Q: What does HSE06 give for In3AlAsSb3 in Pmm2?
A: The computed widest gap near the Fermi level is 0.425 eV and the computed gap between filled and empty levels is 0.425 eV.

Task: estimate the HSE06 result for a neutral Ca interstitial in BaCaZnS3 in Cmcm (36-atom cell).
Answer: computed widest gap near the Fermi level 2.873 eV and computed gap between filled and empty levels 0.000 eV

Task: estimate the PBEsol result for substitutional arsenic on the phosphorus site in rhombohedral Mg$_2$BaP$_2$O$_8$ in R-3, #148 (doped with 12.5% arsenic).
Answer: computed widest gap near the Fermi level 4.824 eV and computed gap between filled and empty levels 4.824 eV

Q: What does HSE06 give for B substituting for C (site 1 of 4) in SnSi7C8 in C2 (1 in 24) (remark: doubtful: the cell isn't fully relaxed)?
A: The computed widest gap near the Fermi level is 1.620 eV and the computed gap between filled and empty levels is 0.000 eV.

Task: estimate the r²SCAN+D3(BJ) result for triclinic SnK$_2$SeTe in P-1, #2.
Answer: computed widest gap near the Fermi level 1.076 eV and computed gap between filled and empty levels 1.076 eV

Q: What does r²SCAN give for substitutional bismuth on the cadmium site in monoclinic CdCu$_2$SiS$_2$Se$_2$ in C2, #5 (1 out of 4) (remark: doubtful: the moment doesn't fit the electron count, so bands are partly filled on this k-mesh)?
A: The computed widest gap near the Fermi level is 0.389 eV and the computed gap between filled and empty levels is 0.000 eV.

Task: estimate the r²SCAN result for substitutional nitrogen on the oxygen site (2-fold site) in orthorhombic VMgO$_3$ in Cmcm, #63 (1 out of 24) (remark: doubtful).
Answer: computed widest gap near the Fermi level 1.443 eV

Q: What does vdW-DF3-opt2 give for Zn substituting for Al (site 1 of 2) in GaAl3P4 in Pmm2 (1 in 12)?
A: The computed widest gap near the Fermi level is 1.516 eV and the computed gap between filled and empty levels is 0.000 eV.

Q: What does r²SCAN give for a neutral gallium vacancy defect (site 3 of 3) in orthorhombic Ga$_4$N$_3$P in Pmn2$_1$, #31 (32-atom supercell)?
A: The computed widest gap near the Fermi level is 1.093 eV and the computed gap between filled and empty levels is 0.250 eV.

Q: What does HSE06 give for trigonal GaBNP in P3m1, #156?
A: The computed widest gap near the Fermi level is 1.403 eV and the computed gap between filled and empty levels is 1.403 eV.

Task: estimate the HSE06 result for substitutional gallium on the silicon site (next to 4 Si) in hexagonal GeSi$_2$ in P6$_3$/mmc, #194 (1 out of 24).
Answer: computed widest gap near the Fermi level 0.456 eV and computed gap between filled and empty levels 0.000 eV

Q: What does HSE06 give for neutral interstitial selenium in tetragonal ordered CaSe$_{0.8}$Te$_{0.2}$ in I4/m, #87 (30-atom supercell)?
A: The computed widest gap near the Fermi level is 2.972 eV and the computed gap between filled and empty levels is 2.972 eV.

Task: estimate the r²SCAN result for the neutral P vacancy (V_P) (site 4 of 8) in In6GaAlP8 in R3m, #160 (simulation box of 48 atoms) (remark: doubtful: the moment doesn't fit the electron count, so bands are partly filled on this k-mesh).
Answer: computed widest gap near the Fermi level 0.232 eV and computed gap between filled and empty levels 0.000 eV

Q: What does SCAN0 give for a neutral antimony-on-arsenic antisite defect (site 5 of 6) in monoclinic Ga$_7$As$_6$Sb in Cm, #8 (42-atom supercell)?
A: The computed widest gap near the Fermi level is 1.239 eV and the computed gap between filled and empty levels is 1.239 eV.

Task: estimate the PBEsol result for substitutional cadmium on the strontium site in tetragonal SnSr$_2$O$_4$ in P4$_2$/ncm, #138 (1 out of 8).
Answer: computed widest gap near the Fermi level 2.296 eV and computed gap between filled and empty levels 2.296 eV
As measured, undoped SnSr2O4 (Cmce) has an optical gap of 4.6 eV (roughly, at an unstated temperature, by optical absorption).

Task: estimate the HSE06 result for substitutional antimony on the sulfur site in orthorhombic ordered MgS$_{0.2}$Se$_{0.8}$ in Immm, #71 (1 out of 7).
Answer: computed widest gap near the Fermi level 1.066 eV, computed gap between filled and empty levels 0.932 eV, net spin moment of the cell 1 μB and largest spin moment on one atom 0.367 μB

Task: estimate the HSE06 result for neutral interstitial fluorine in rhombohedral AuCrF$_6$ in R-3, #148 (32-atom supercell).
Answer: computed widest gap near the Fermi level 0.507 eV, computed gap between filled and empty levels 0.496 eV, net spin moment of the cell 7 μB and largest spin moment on one atom 2.468 μB

Task: estimate the HSE06 result for substitutional lead on the magnesium site in Al$_2$MgO$_4$ spinel (1 out of 8).
Answer: computed widest gap near the Fermi level 4.282 eV and computed gap between filled and empty levels 4.282 eV

Q: What does r²SCAN+D3(BJ)-ATM give for neutral interstitial hydrogen in trigonal VSrNaF$_6$ in P312, #149 (27-atom supercell)?
A: The computed widest gap near the Fermi level is 4.253 eV and the computed gap between filled and empty levels is 0.000 eV.

Task: estimate the MS0 result for monoclinic Zn$_3$PBrI$_2$ in Pm, #6.
Answer: computed widest gap near the Fermi level 2.203 eV and computed gap between filled and empty levels 2.203 eV

Task: estimate the PBEsol result for substitutional sodium on the gallium site in GaN (1 out of 18).
Answer: computed widest gap near the Fermi level 1.586 eV and computed gap between filled and empty levels 0.000 eV
Experiment gives undoped GaN (hexagonal, P63mc) a band gap of 3.5 eV (0 K).

Q: What does HSE06 give for a neutral As-on-Sb antisite (site 2 of 4) in Ga7BAs4Sb4 in P1 (32-atom cell)?
A: The computed widest gap near the Fermi level is 0.552 eV and the computed gap between filled and empty levels is 0.552 eV.

Task: estimate the HSE06 result for substitutional antimony on the beryllium site in tetragonal BeO in P4$_2$/mnm, #136 (1 out of 32).
Answer: computed widest gap near the Fermi level 2.160 eV, computed gap between filled and empty levels 1.995 eV, net spin moment of the cell 1 μB and largest spin moment on one atom 0.155 μB
When undoped BeO (P63mc) is measured, the band gap is 10.6 eV.

Q: What does r²SCAN+D3(BJ)-ATM give for hexagonal Al$_3$LuC$_3$ in P6$_3$/mmc, #194?
A: The computed widest gap near the Fermi level is 0.263 eV and the computed gap between filled and empty levels is 0.263 eV.